{"compound": "Al4Hf3C6", "space_group": "#166", "system": "+1.5% (0001) biaxial strain", "method": "DFT (PBEsol)", "computed energy band gap [eV]": 0.00}
{"compound": "Mg4VN4", "space_group": "P-43m", "system": "+1.2% biaxial strain in the (110) plane", "method": "optB88-vdW", "computed energy band gap [eV]": 0.00}
{"compound": "W4S3Se5", "space_group": "#156", "system": "+1.5% (0001) biaxial strain", "method": "HSE06@PBE", "computed energy band gap [eV]": 1.11}
{"compound": "CdHgTe2", "space_group": "#115", "method": "r2SCANh", "computed energy band gap [eV]": 0.63}
{"compound": "Al4Sb3As", "space_group": "#215", "method": "GW (G₀W₀@PBE)", "computed energy band gap [eV]": 1.30}
{"compound": "Ge9Si7", "space_group": "P3m1", "system": "+1.5% biaxial strain in the (10-10) plane", "method": "HSE03", "computed energy band gap [eV]": 0.44}
{"compound": "Cd2SSe", "space_group": "#8", "system": "Cm site ordering, fraction of unlike pairs = 44%", "method": "HSE06@PBE", "computed energy band gap [eV]": 1.60}
{"compound": "TiMo2ReS8", "space_group": "#44", "system": "+1% strain along the [100] axis, no transverse cell relaxation", "method": "vdW-DF-C09", "computed energy band gap [eV]": 0.00}
{"compound": "ScInAlN3", "space_group": "P-3m1", "system": "P-3m1 order with 17% unlike pairs", "method": "LAK", "computed energy band gap [eV]": 1.35}
{"compound": "ZnF2", "space_group": "Fm-3m", "lab value": "ZnF2 (P42/mnm): band gap 7.0 eV", "method": "GW (G₀W₀@PBE)", "computed energy band gap [eV]": 5.99}
{"compound": "GaAlO3", "space_group": "R3c", "lab value": "GaAlO3 (alloy, R-3c): band gap 6.45 eV (film, XPS energy-loss onset)", "method": "DFT (PBE)", "computed energy band gap [eV]": 3.64}
{"compound": "HfZrO4", "space_group": "Pc", "method": "HSE06@PBE", "computed energy band gap [eV]": 5.95}